First-principles data

crystal & space group & system & experiment & functional & result \\
\hline
CoFeSi & Pnma & - & - & r²SCAN & crystal density 6.92 g/cm3; energy above the lowest-energy combination of other phases 107 meV atom⁻¹; E_coh 4.97 eV per atom; electronic DOS g(EF) 0.24 per eV per atom \\
Sr3Co2O4Cl2 & I4/mmm & - & - & r²SCAN+U & net magnetic moment μ 0.00 Bohr magnetons per atom \\
MgCdSiS4 & I-4 & - & - & HSEsol & cell volume per atom 23.6 Å³/atom \\
calcite-type iron borate & - & - & - & HSE & calculated direct band gap 3.72 eV \\
Al₃FeZr₂ & Pmna & - & - & r²SCAN & net magnetic moment μ 0.00 Bohr magnetons per atom \\
MgCu₂O₄ & R3̄m & - & - & r²SCAN+rVV10 & net magnetic moment μ 0.00 Bohr magnetons per atom \\
PtF3 & R-3 & - & - & r²SCAN & cell volume per atom 13.4 Å³/atom \\
Ta₂HfLaN₅ & Cmcm & - & - & GGA-PBE & heat of formation -1.34 eV per atom \\
V₂Ti₃F₁₅ & P2/m & - & - & r²SCAN+U & cell volume per atom 15.5 Å³/atom \\
NbHfYO₆ & P1̄ & - & - & GGA-PBE & cell volume per atom 12.2 Å³/atom \\
Co₃FeScB₄ & Pmn2₁ & - & - & GGA-PBE & cell volume per atom 9.3 Å³/atom \\
CrGaO₃ & R3̄ & double counting: following, kelvin: 600 & - & PBEsol+DMFT at 600 K, paramagnetic & calculated energy gap of the paramagnetic state from dynamical mean-field theory 2.9 eV; largest persistent on-site moment along one axis in the paramagnetic DMFT solution 2.9 μB; maximum instantaneous local moment along a single axis (DMFT) 3.07 μB \\
CsCl-type iron monoaluminide & - & - & - & GGA-PBE & net magnetic moment μ 0.35 Bohr magnetons per atom \\
In₄Eu & C2/m & - & - & r²SCAN & heat of formation -0.41 eV per atom \\
Tl2Ag2SnTe4 & Ibam & - & - & HSE & calculated band gap 0.00 eV \\
alpha-WNbLiO₆ & - & - & volume 11.29 Å³/atom (diffraction) & GGA-PBE & cell volume per atom 11.7 Å³/atom \\
Pb₂Au₂LaCa & P4̄m2 & - & - & r²SCAN & cell volume per atom 28.5 Å³/atom \\
EuCo2P2 & I4/mmm & - & - & GGA-PBE & net magnetic moment μ 0.00 Bohr magnetons per atom \\
KSbF₆ (potassium hexafluoroantimonate) & R3̄ & - & - & PBE0 & cell volume per atom 23.6 Å³/atom \\
pyrochlore Os₂Ca₂O₇ & - & - & - & HSE & largest local moment 1.31 μB; net magnetization 0.00 T; energy of the lowest non-ferromagnetic order relative to the ferromagnetic state -174 meV per magnetic atom \\
ZrNa₂Cs₃As₃ & C2/m & - & - & GGA-PBE & cell volume per atom 35.3 Å³/atom \\
Co₃FeTi₂Si₂ & Pn3̄m & - & - & r²SCAN & net magnetic moment μ 0.38 Bohr magnetons per atom \\
ReV₆Ge & Pm3̄ & - & - & r²SCAN & calculated band gap 0.00 eV \\
ReTi₃ & Fm3̄m & - & - & r²SCAN & cell volume per atom 16.0 Å³/atom \\